Calculated properties

YbHCl [P4/nmm]
functional: r²SCAN
D_calc: 7.17 g/cm³
ΔE vs. competing phases: -28 meV per atom
atomization energy per atom: 3.58 eV/atom
measured: density 6.875 g/cm³ (PbFCl type (matlockite), single crystal, X-ray density, single-crystal X-ray diffraction)

Y2PtAg [Fm-3m]
functional: r²SCAN
photon-energy span of the hyperbolic band: 0.00 eV
chroma C*: 20
L* value: 65
CIELAB a*: 15
CIELAB b*: 12
lowest plasma energy Ep over electric-field directions: 5.22 eV

Ir₂BeGe₂ [P-3m1, #164]
functional: r²SCAN
D_calc: 12.32 g/cm³
ΔE vs. competing phases: 188 meV per atom
atomization energy per atom: 5.38 eV/atom
DOS at EF: 0.37 per eV per atom

NaInBr₂ [Cmcm, #63]
functional: optB86b-vdW
E_form: -1.14 eV/atom

CaLa₂GeCl₄ [P-3m1, #164]
functional: r2SCAN with spin-orbit coupling
r2SCAN spin splitting at the valence band maximum: 0.000 meV
αR (VBM, r2SCAN): 0.00 eV Å
CB-edge spin splitting Δc from r2SCAN: 0.000 meV
CBM Rashba splitting parameter calculated with r²SCAN: 0.00 eV Å
valley splitting at the valence band maximum (r2SCAN): 0.000 meV

Ba₂Mn₂Sb₂O [P6₃/mmc, #194]
functional: HSE06
calculated band gap Eg: 1.34 eV
measured: band gap 0.59 eV (single crystal, transport gap)

Na₅Li₂Hg [P4/mmm, #123]
functional: r²SCAN
atomic volume: 29.4 Å^3/atom

yavapaiite-type BaGe(PO₄)₂
functional: DD-r2SCANH with spin-orbit coupling
DD-r2SCANH minimum direct gap minus fundamental gap: 0.13 eV

Ti₂O₃(C₂O₄) [P2/m, #10]
functional: r2SCAN+rVV10
static dielectric constant: 20.2

NaMgSn [P63/mmc]
functional: r2SCAN+rVV10
calculated band gap Eg: 0.00 eV

NaLi₅N₂ [P6/mmm, #191]
functional: r²SCAN
D_calc: 1.47 g/cm³
ΔE vs. competing phases: 44 meV per atom
atomization energy per atom: 2.66 eV/atom

ZrNbC₂ [P6₃/mmc, #194]
functional: GGA-PBEsol
D_calc: 7.33 g/cm³
DOS at EF: 0.63 per eV per atom

wolframite-type magnesium molybdate
functional: r²SCAN
remark: without LO-TO splitting
ω_max(Γ): 903 cm^-1

diiron silicide [P-3m1, #164]
functional: r²SCAN
magnetization M: 0.00 Bohr magnetons per atom

MgAgAl [Imma, #74]
functional: r2SCAN, from the optical spectrum
free-carrier plasma frequency ωp: 5.46 eV

half-Heusler TiRuSb [F-43m]
functional: r2SCAN, from the Fermi surface
mean plasma frequency: 3.46 eV